{"formula": "ScTiCu3Al", "sg": "R3m", "case": "element: H", "xc": "r²SCAN", "mean binding energy of H in the voids [eV per atom]": 0.31, "swelling on filling with H [%]": 5.3, "H atoms taken up per formula unit": 2, "energy above rivals once filled with H [meV per atom]": 170, "volume that each H atom adds [Å³]": 2.3}
{"formula": "CsHgBr3", "sg": "Pm-3m", "xc": "r2SCAN+rVV10", "bulk modulus [GPa]": 31}
{"formula": "CdPa2O6", "sg": "I41/amd", "xc": "r²SCAN", "computed least direct gap [eV]": 3.26}
{"formula": "La4RuBrCl3", "sg": "P-1", "xc": "HSEsol", "computed band gap [eV]": 0.72}
{"formula": "RbFeF3", "sg": "P4/mmm", "xc": "r2SCAN+rVV10", "computed least direct gap [eV]": 1.29}
{"formula": "Cr2GeAsO8", "sg": "Imm2", "xc": "r²SCAN", "volume [Å³ per atom]": 9.4}
{"formula": "Li9Ni4Ti3O16", "sg": "R3m", "xc": "r2SCAN+U", "largest atomic moment [μB]": 1.45, "magnetisation [T]": 0.21, "size of the spin polarisation at Fermi level [%]": 99, "lead of parallel spins over the best other order [meV per magnetic atom]": 69.7}
{"formula": "NbV2O6", "sg": "P42/mnm", "case": "transition: Curie", "xc": "PBE force theorem, Monte Carlo", "Curie temperature by the force theorem [K]": 406}
{"formula": "AuTe2Cl", "sg": "Cmcm", "xc": "r2SCAN+rVV10", "density [g/cm³]": 7.59, "cohesive energy [eV/atom]": 2.88, "states at Fermi level [per eV per atom]": 0.06}
{"formula": "MnSbS2Br", "sg": "C2/m", "xc": "r2SCAN+rVV10", "net moment [μB per atom]": 0.00}
{"formula": "BaZnGe", "sg": "Pnma", "xc": "r²SCAN", "energy of formation [eV per atom]": -0.52}
{"formula": "Th2SbTe", "sg": "R-3m", "xc": "r²SCAN", "density [g/cm³]": 9.25, "energy above competing phases [meV/atom]": 26, "cohesive energy [eV/atom]": 5.32, "states at Fermi level [per eV per atom]": 0.78}
{"formula": "Ag(AsF6)F", "sg": "Imma", "xc": "r²SCAN", "largest atomic moment [μB]": 0.47, "magnetisation [T]": 0.00, "lead of parallel spins over the best other order [meV per magnetic atom]": -80}
{"formula": "Ga4SeS5", "sg": "P1", "xc": "DD-RSH-CAM with spin-orbit coupling", "computed band gap [eV]": 3.37}
{"formula": "ordered SrHf0.5Ti0.5O3", "sg": "I4/m", "xc": "r²SCAN", "volume [Å³ per atom]": 12.8}
{"formula": "cotunnite-type TiO2", "experiment": "TiO2 (rutile, P42/mnm): formation enthalpy -945 kJ/mol (298 K)", "xc": "r2SCANh", "energy of formation [eV per atom]": -3.09}
{"formula": "Tb3Fe5O12", "sg": "Ia-3d", "experiment": "volume 12.02 Å³/atom (diffraction)", "xc": "r2SCAN+U", "volume [Å³ per atom]": 12.0}
{"formula": "EuIn2", "sg": "Cmmm", "xc": "PBE", "net moment [μB per atom]": 2.41}
{"formula": "Na3N", "sg": "P6/mmm", "experiment": "Na3N (Pm-3m): volume 26.37 Å³/atom (293 K, diffraction)", "xc": "r²SCAN", "volume [Å³ per atom]": 19.9}
{"formula": "CsVS2", "sg": "P-1", "xc": "r2SCAN+rVV10", "volume [Å³ per atom]": 29.8}
{"formula": "CsSnAs", "sg": "P63mc", "case": "start: r²SCAN", "xc": "G₀W₀@r2SCAN", "least direct gap by G0W0 from r2SCAN [eV]": 0.81, "excess of the least direct gap over the band gap by G0W0 from r2SCAN [eV]": 0.10}
{"formula": "SrCuSi2O6", "sg": "P-1", "xc": "r2SCAN+rVV10", "density [g/cm³]": 3.78, "energy above competing phases [meV/atom]": 54, "cohesive energy [eV/atom]": 5.96}
{"formula": "Lu3TaO7", "sg": "C2221", "xc": "r²SCAN", "electronic permittivity by r2SCAN": 4.29}
{"formula": "Ba3GeSe", "sg": "R3c", "xc": "r2SCAN+rVV10", "volume [Å³ per atom]": 43.8}
{"formula": "LiOH·H2O", "sg": "P2", "experiment": "LiOH(H2O) (C2/m): density 1.51 g/cm³ (293 K)", "xc": "r2SCAN+D4", "density [g/cm³]": 1.74, "energy above competing phases [meV/atom]": 109}
{"formula": "CsNa2Au3Bi2", "sg": "R-3m", "xc": "r2SCAN+rVV10", "density [g/cm³]": 8.46, "cohesive energy [eV/atom]": 2.80}
{"formula": "YAsTe", "sg": "Pnma", "xc": "r2SCAN+rVV10", "computed band gap [eV]": 0.36}
{"formula": "MnO", "sg": "Fm-3m", "xc": "r2SCAN+U", "net moment [μB per atom]": 0.50}
{"formula": "TaCCl", "sg": "Pmmn", "xc": "r2SCAN+rVV10", "density [g/cm³]": 6.92, "cohesive energy [eV/atom]": 6.58, "states at Fermi level [per eV per atom]": 0.001}
{"formula": "NdMoBO6", "sg": "P21", "xc": "r2SCAN+rVV10", "shear modulus [GPa]": 44, "Young's modulus [GPa]": 117}
{"formula": "high-temperature monoclinic BiPO4", "experiment": "optical gap 4.2 eV (from a Tauc plot for an indirect gap, at an unstated temperature, by diffuse reflectance, on a powder)", "xc": "r²SCAN", "computed band gap [eV]": 4.54}
{"formula": "MnCrVO6", "sg": "P42nm", "xc": "r2SCAN+U", "density [g/cm³]": 4.89, "energy above competing phases [meV/atom]": 42}